{"compound": "RbC₂O₂", "space_group": "C2/m", "method": "DFT-r2SCAN", "formation energy [eV per atom]": -1.11}
{"compound": "ordered PbZr₀.₄Ti₀.₆O₃", "space_group": "Pmm2", "method": "DFT-r2SCAN", "formation energy [eV per atom]": -2.60}
{"compound": "Y3Pd2Au3", "space_group": "P4/mmm", "method": "DFT-r2SCAN", "formation energy [eV per atom]": -0.88}
{"compound": "Nd5GaBi3", "space_group": "P63/mcm", "method": "r²SCAN+rVV10", "formation energy [eV per atom]": -0.99}
{"compound": "La₂AuP₂O", "space_group": "C2/m", "method": "DFT-r2SCAN", "formation energy [eV per atom]": -1.96}
{"compound": "RhPd3Si8", "space_group": "Pm-3m", "method": "DFT-r2SCAN", "formation energy [eV per atom]": -0.25}
{"compound": "Ba₂TaN₃", "space_group": "C2/c", "method": "DFT-r2SCAN", "formation energy [eV per atom]": -1.32}
{"compound": "Sr3Rh2Sn2", "space_group": "Pbcm", "method": "DFT-r2SCAN", "formation energy [eV per atom]": -0.68}
{"compound": "epsilon-Fe", "system": "spin polarisation off", "method": "DFT-r2SCAN", "formation energy [eV per atom]": 0.66}
{"compound": "Li₆₀Ta₁₁AsO₆₀", "space_group": "C2/m", "method": "DFT-r2SCAN", "formation energy [eV per atom]": -2.48}
{"compound": "CuHg₂GaSe₄", "space_group": "I4̄", "system": "spin polarisation off", "method": "DFT-r2SCAN", "formation energy [eV per atom]": -0.41}
{"compound": "Ca₃Cd₄Sn₄", "space_group": "Immm", "method": "r²SCAN+rVV10", "formation energy [eV per atom]": -0.46}
{"compound": "Sr₃Pb₂MgO₈", "space_group": "Pm", "method": "DFT-r2SCAN", "formation energy [eV per atom]": -2.17}
{"compound": "CuSn₂Sb₃", "space_group": "Cc", "method": "DFT-r2SCAN", "formation energy [eV per atom]": 0.01}
{"compound": "Fe₃AlC", "space_group": "R3̄m", "method": "DFT-r2SCAN", "formation energy [eV per atom]": -0.03}
{"compound": "GeSb₃S₆", "space_group": "Cmc2₁", "method": "r²SCAN+rVV10", "formation energy [eV per atom]": -0.26}
{"compound": "Hf₃TaN₄", "space_group": "Pm3̄m", "method": "DFT-r2SCAN", "formation energy [eV per atom]": -1.65}
{"compound": "Ta2Nb3", "space_group": "Fmmm", "method": "MS2", "formation energy [eV per atom]": 0.00}
{"compound": "Sr₂NiTeO₆", "space_group": "P1̄", "method": "DFT-r2SCAN", "formation energy [eV per atom]": -2.14}
{"compound": "BaSrMgTeO₆", "space_group": "F4̄3m", "method": "DFT-r2SCAN", "formation energy [eV per atom]": -2.54}
{"compound": "Li₂Ni₃Si₃O₁₀", "space_group": "C2/c", "method": "r²SCAN+U", "formation energy [eV per atom]": -2.36}
{"compound": "Y₃Al", "space_group": "Pm3̄m", "method": "DFT-r2SCAN", "formation energy [eV per atom]": -0.18}
{"compound": "Fe14CoAl", "space_group": "R3m", "method": "DFT-r2SCAN", "formation energy [eV per atom]": -0.08}
{"compound": "Nb5V3S20", "space_group": "Cm", "method": "r²SCAN+rVV10", "formation energy [eV per atom]": -1.04}
{"compound": "Gd₄Mg₃Co₂", "space_group": "P2/m", "method": "DFT-r2SCAN", "formation energy [eV per atom]": -0.09}
{"compound": "NaAgGa₂O₄", "space_group": "I4̄", "method": "DFT-r2SCAN", "formation energy [eV per atom]": -1.69}
{"compound": "La2Zn5Al", "space_group": "Cmcm", "method": "DFT-r2SCAN", "formation energy [eV per atom]": -0.40}
{"compound": "MgSb₂O₆", "space_group": "Pbcn", "method": "DFT-r2SCAN", "formation energy [eV per atom]": -1.85, "experiment": "MgSb2O6 (bystromite (tetragonal), P42/mnm): formation enthalpy -1743 kJ/mol (powder, 298.15 K, high-temperature oxide melt solution calorimetry)"}
{"compound": "HgCdOSe", "space_group": "Pca2₁", "method": "DFT-r2SCAN", "formation energy [eV per atom]": -0.63}
{"compound": "Ti(CO₃)₂", "space_group": "P2₁/c", "method": "HSEsol", "formation energy [eV per atom]": -1.99}
{"compound": "ordered Mg₀.₇₅Cd₀.₂₅Se", "space_group": "C2/m", "method": "r²SCAN+rVV10", "formation energy [eV per atom]": -1.26}
{"compound": "BaGeSi3O9", "space_group": "P-6c2", "method": "DFT-r2SCAN", "formation energy [eV per atom]": -2.87}